First-principles data

formula, space group, method, cell volume per atom [Å³/atom], measured
Li₂TeO₄, "P4₁22, no. 91", r²SCAN, 11, volume 10.82 Å³/atom (diffraction)
YBC₃, "Pbam, no. 55", GGA-PBE, 10, -
K₂TiF₆, "Fm-3m, no. 225", HSE, 17, K2TiF6 (P-3m1): volume 14.63 Å³/atom (diffraction)
AcCdInO₄, "Pca2₁, no. 29", r²SCAN, 15, -
K₂CuMnF₆, "P4/mmm, no. 123", r2SCAN+U, 14, -
SnRuF₈, "P4/mmm, no. 123", r²SCAN, 13, -
CsTlCa₂F₆, "Fm-3m, no. 225", HSE, 18, -
Sc₄P, "Pbcm, no. 57", r²SCAN, 22, -
Ni₂PdBr₆, "C2/m, no. 12", r2SCAN+rVV10, 24, -
MgTaIrPt, Cm, r²SCAN, 16, -
Rb₂Ta₂O₃F₆, "P-3m1, no. 164", HSE, 17, -
RuPt₃, "Pm-3m, no. 221", r²SCAN, 15, -